Calculated properties

## Ca4H3F5 (P-43m)
r²SCAN results
density: 2.664 g/cm³
mean distance to the nearest neighbour: 2.355 Å
lattice constant a: 5.440 Å
mean distance from F to its 4 nearest neighbours: 2.355 Å
mean distance from H to its 4 nearest neighbours: 2.356 Å

## K2Ba2BiSb (P-4m2), superlattice period 1 + 1
r²SCAN results
density: 3.957 g/cm³
mean distance to the nearest neighbour: 3.587 Å
lattice constant a: 5.875 Å
lattice constant c: 8.311 Å
mean distance from Sb to its 8 nearest neighbours: 3.585 Å
mean distance from Bi to its 8 nearest neighbours: 3.611 Å

## Ta2NbSi2C5 (P3m1)
r²SCAN results
density: 7.540 g/cm³
mean distance to the nearest neighbour: 1.982 Å
lattice constant a: 3.234 Å
lattice constant c: 13.88 Å
mean distance from the Nb site to its 4 nearest neighbours: 2.067 Å

## LiLuAg (P-62m)
r²SCAN results
density: 7.670 g/cm³
mean distance to the nearest neighbour: 2.830 Å
lattice constant a: 7.205 Å
lattice constant c: 4.187 Å
mean distance from Ag to its 3 nearest neighbours: 2.774 Å

## CuAl3As2S2 (P-4m2)
r²SCAN results
density: 3.623 g/cm³
mean distance to the nearest neighbour: 2.359 Å
lattice constant a: 3.888 Å
lattice constant c: 10.87 Å
mean distance from the S site to its 4 nearest neighbours: 2.321 Å

## cobalt monosilicide (CoSi) (Pnma)
r²SCAN results
density: 6.366 g/cm³
mean distance to the nearest neighbour: 2.265 Å
lattice constant a: 5.249 Å
lattice constant b: 2.892 Å
lattice constant c: 5.981 Å
mean distance from the Co site to its 10 nearest neighbours: 2.481 Å
experiment: CoSi (cubic, P213): density = 6.6 g/cm³

## Ta2Nb2GeSi (P4mm)
r²SCAN results
density: 10.74 g/cm³
mean distance to the nearest neighbour: 2.616 Å
lattice constant a: 3.727 Å
lattice constant c: 7.217 Å
mean distance from the Nb site to its 8 nearest neighbours: 2.682 Å

## K3H2Cl (P-3m1)
r²SCAN results
density: 1.663 g/cm³
mean distance to the nearest neighbour: 2.923 Å
lattice constant a: 4.171 Å
lattice constant c: 10.26 Å
mean distance from the Cl site to its 6 nearest neighbours: 3.087 Å

## In6SeS3 (Pm)
r²SCAN results
density: 5.649 g/cm³
mean distance to the nearest neighbour: 2.763 Å
lattice constant a: 6.832 Å
lattice constant b: 3.957 Å
lattice constant c: 9.664 Å
β of the conventional cell: 103.5 °

## Rb3AlGa2Bi3H3 (R3)
r²SCAN results
density: 5.210 g/cm³
mean distance to the nearest neighbour: 2.204 Å
lattice constant a: 7.827 Å
lattice constant c: 18.98 Å
mean distance from Al to its nearest neighbour: 1.650 Å

## Ir2Si3 (P63/mmc)
r²SCAN results
density: 10.24 g/cm³
mean distance to the nearest neighbour: 2.429 Å
lattice constant a: 3.779 Å
lattice constant c: 12.29 Å
mean distance from the Ir site to its 8 nearest neighbours: 2.508 Å

## IrPd3Al4 (P4/mmm)
r²SCAN results
density: 9.182 g/cm³
mean distance to the nearest neighbour: 2.626 Å
lattice constant a: 2.975 Å
lattice constant c: 12.65 Å
mean distance from the Al site to its first shell of neighbours: 2.741 Å

## Ti2Ru3PtAl2 (P4/mmm)
r²SCAN results
density: 9.550 g/cm³
mean distance to the nearest neighbour: 2.617 Å
lattice constant a: 3.058 Å
lattice constant c: 12.04 Å
mean distance from the Pt site to its 8 nearest neighbours: 2.665 Å

## NiCoGe2Si2 (R3m)
r²SCAN results
density: 6.418 g/cm³
mean distance to the nearest neighbour: 2.314 Å
lattice constant a: 3.869 Å
lattice constant c: 19.11 Å
mean distance from the Ni site to its 8 nearest neighbours: 2.393 Å

## Li2CdTi6C3 (Cm)
GGA-PBEsol results
density: 4.278 g/cm³
mean distance to the nearest neighbour: 2.313 Å
lattice constant a: 5.252 Å
lattice constant b: 9.086 Å
lattice constant c: 7.545 Å
β of the conventional cell: 104.2 °

## Ge7S2Se2Te3 (C2/m)
r²SCAN results
density: 5.555 g/cm³
mean distance to the nearest neighbour: 2.728 Å
lattice constant a: 18.06 Å
lattice constant b: 4.029 Å
lattice constant c: 9.838 Å
β of the conventional cell: 111.6 °

## CsMg2Cd2As3 (Pmmm)
r²SCAN results
density: 4.767 g/cm³
mean distance to the nearest neighbour: 2.836 Å
lattice constant a: 4.474 Å
lattice constant b: 4.505 Å
lattice constant c: 10.91 Å
mean distance from the Cd site to its 8 nearest neighbours: 2.961 Å

## cotunnite-type zirconium(IV) oxide (Pnma)
r²SCAN results
density: 6.744 g/cm³
mean distance to the nearest neighbour: 2.151 Å
lattice constant a: 5.577 Å
lattice constant b: 3.350 Å
lattice constant c: 6.497 Å
mean distance from Zr to its 9 nearest neighbours: 2.279 Å
experiment: ZrO2 (phase not stated): density = 5.68 g/cm³ (powder, 298 K)

## NbRuMo4 (Cmmm)
r²SCAN results
density: 10.21 g/cm³
mean distance to the nearest neighbour: 2.708 Å
lattice constant a: 4.459 Å
lattice constant b: 9.449 Å
lattice constant c: 4.461 Å
mean distance from the Ru site to its 8 nearest neighbours: 2.751 Å

## ScZn2SbS3O3 (P1)
r²SCAN results
density: 4.689 g/cm³
mean distance to the nearest neighbour: 2.091 Å
lattice constant a: 5.678 Å
lattice constant b: 5.816 Å
lattice constant c: 5.967 Å
mean distance from O to its 3 nearest neighbours: 2.048 Å

## TiAl (Fd-3m)
r²SCAN results
density: 3.801 g/cm³
mean distance to the nearest neighbour: 2.769 Å
lattice constant a: 6.395 Å
mean distance from the Ti site to its 8 nearest neighbours: 2.769 Å
experiment: TiAl (P4/mmm): density = 3.8 g/cm³ (given as specific gravity)

## Ba2SSe (P4/mmm)
r²SCAN results
density: 4.584 g/cm³
mean distance to the nearest neighbour: 3.269 Å
lattice constant a: 4.623 Å
lattice constant c: 6.538 Å
mean distance from the Ba site to its 6 nearest neighbours: 3.269 Å

## Fr2AgScBr2Cl4 (I4/mmm)
r²SCAN results
density: 4.832 g/cm³
mean distance to the nearest neighbour: 2.814 Å
lattice constant a: 7.536 Å
lattice constant c: 10.90 Å
mean distance from the Sc site to its 6 nearest neighbours: 2.557 Å

## RbB3S5 (P1)
r²SCAN results
density: 2.324 g/cm³
mean distance to the nearest neighbour: 1.991 Å
lattice constant a: 5.493 Å
lattice constant b: 6.081 Å
lattice constant c: 6.548 Å
mean distance from the Rb site to its 16 nearest neighbours: 3.744 Å

## CaYSbS (R3m)
r²SCAN results
density: 4.352 g/cm³
mean distance to the nearest neighbour: 2.954 Å
lattice constant a: 4.233 Å
lattice constant c: 20.86 Å
mean distance from the Sb site to its 6 nearest neighbours: 3.055 Å

## BaMg2Sb2 (P-3m1)
r²SCAN results
density: 4.380 g/cm³
mean distance to the nearest neighbour: 3.026 Å
lattice constant a: 4.790 Å
lattice constant c: 8.192 Å
mean distance from the Sb site to its 4 nearest neighbours: 2.902 Å
experiment: density = 4.47 g/cm³ (Al2CaSi2 type, X-ray density), a = 4.77, c = 8.1 Å (diffraction)

## MgHg4SeTe4 (R3m)
r²SCAN results
density: 6.950 g/cm³
mean distance to the nearest neighbour: 2.767 Å
lattice constant a: 4.588 Å
lattice constant c: 55.68 Å
mean distance from the Mg site to its 4 nearest neighbours: 2.739 Å

## CaTiNiAs2 (I-4m2)
r²SCAN results
density: 5.180 g/cm³
mean distance to the nearest neighbour: 2.606 Å
lattice constant a: 3.908 Å
lattice constant c: 12.45 Å
mean distance from the Ca site to its 8 nearest neighbours: 3.205 Å

## In8N5P3 (P3m1)
r²SCAN results
density: 5.922 g/cm³
mean distance to the nearest neighbour: 2.265 Å
lattice constant a: 3.769 Å
lattice constant c: 24.65 Å
mean distance from the In site to its first shell of neighbours: 2.296 Å

## ScPtCo4 (F-43m)
r²SCAN results
density: 10.18 g/cm³
mean distance to the nearest neighbour: 2.520 Å
lattice constant a: 6.771 Å
mean distance from the Pt site to its 16 nearest neighbours: 2.840 Å

## Ru2CuAl (Pmmm)
r²SCAN results
density: 9.370 g/cm³
mean distance to the nearest neighbour: 2.562 Å
lattice constant a: 2.966 Å
lattice constant b: 2.969 Å
lattice constant c: 5.890 Å
mean distance from the Ru site to its 12 nearest neighbours: 2.694 Å

## La3GeS2 (Immm)
r²SCAN results
density: 5.570 g/cm³
mean distance to the nearest neighbour: 3.011 Å
mean distance from S to its 6 nearest neighbours: 3.017 Å